GaAlN2 (space group P-4m2) | PET-OMAD-S (machine-learned potential) | elastic stiffness constant C44 151.1 GPa | Poisson's ratio (Voigt–Reuss–Hill average) 0.262 | theoretical Vickers hardness (Hv, empirical model) 16.03 GPa | longitudinal sound velocity vl (polycrystalline) 8.332 km/s | polycrystalline transverse sound velocity 4.734 km/s | Debye temperature from elastic wave velocities 706.0 K
trigonal ScAlNAs (space group P3m1) | MACE-MPA-0 (machine-learned potential) | minimum optical phonon frequency ω_min at the Γ point (imaginary modes negative) 119.7 cm-1
B2 CuZn, -1% biaxial strain in the (111) plane | PBEsol | ρ(300 K) 4.3 micro-ohm cm [experimental value: unstrained CuZn (Pm-3m): resistivity 6 μΩ cm (298 K)]
pyrite-type ruthenium disulfide | PBEsol | Poisson's ratio (Voigt–Reuss–Hill average) 0.226 | longitudinal sound velocity vl (polycrystalline) 7.691 km/s | polycrystalline transverse sound velocity 4.577 km/s | Debye temperature from elastic wave velocities 619.0 K
PbS (space group P63/mmc) | PET-MAD-S 1.6 (machine-learned potential) | volume per atom 32.5 Å³ per atom [experimental value: PbS (Fm-3m): volume 25.91 Å³/atom (150 K, diffraction)]
alpha-ThSi2-type calcium disilicide | PBEsol | density 2.666 g cm⁻³ | mean NN distance 2.547 Å | cell parameter a 4.219 Å | unit-cell edge length c 13.47 Å | mean distance d_avg of the 12 nearest atoms from the Ca site 3.152 Å [experimental value: density 2.58 g/cm³ (α-ThSi2 type, high-pressure high-temperature synthesised form, X-ray diffraction), a = 4.283, c = 13.52 Å (α-ThSi2 type, high-pressure high-temperature synthesised form, X-ray diffraction)]
rhombohedral ordered GeS0.5Te0.5 (space group R3m), +1% biaxial strain in the (0001) plane | rev-vdW-DF2 | Voigt–Reuss–Hill shear modulus 14.79 GPa | E_Hill 39.31 GPa | elastic stiffness constant C11 94.65 GPa | elastic stiffness constant C12 26.28 GPa | elastic stiffness constant C13 22.74 GPa
Zr3Hf (space group Pm-3m) | revPBE | volume per atom 23.5 Å³ per atom
tetragonal TiSi3C4 (space group P-4m2), -1% biaxial strain in the (001) plane | PET-OMat-S (machine-learned potential) | volume per atom 11.1 Å³ per atom
Os (space group P63/mmc) | LDA | electronic density of states near the Fermi level (within about 0.2 eV) 0.590 states/eV per atom | mean Fermi velocity ⟨vF⟩ 8.055 10⁵ m/s | ħω_p (directional average) 8.627 eV | intraband plasma energy for polarisation parallel to the basal plane 8.143 eV | ωp ∥ c 9.523 eV | ρ0λ averaged over transport directions 5.467 10⁻¹⁶ Ω m²
trigonal ZrWC (space group P3m1) | PBE | theoretical band gap 0.00 eV
trigonal SrMg2Sb2 (space group P-3m1), +1% biaxial strain in the (0001) plane | PBEsol | lattice strain Δd/d0 of the (0001) planes -0.666 %
cubic NbRu2Ti (space group Fm-3m) | LDA (remark: doubtful) | electronic density of states near the Fermi level (within about 0.2 eV) 0.921 states/eV per atom
tetragonal InSn (space group P4/mmm) | RPBE | theoretical band gap 0.00 eV [experimental value: InSn (phase not stated): band gap 0 eV (a metal, no gap)]
W (tungsten), +2% biaxial strain in the (111) plane | LDA | volume per atom 15.9 Å³ per atom [experimental value: unstrained W (Im-3m): volume 15.85 Å³/atom (298 K, diffraction)]
A15 V3Sn | r2SCAN | electronic density of states near the Fermi level (within about 0.2 eV) 1.293 states/eV per atom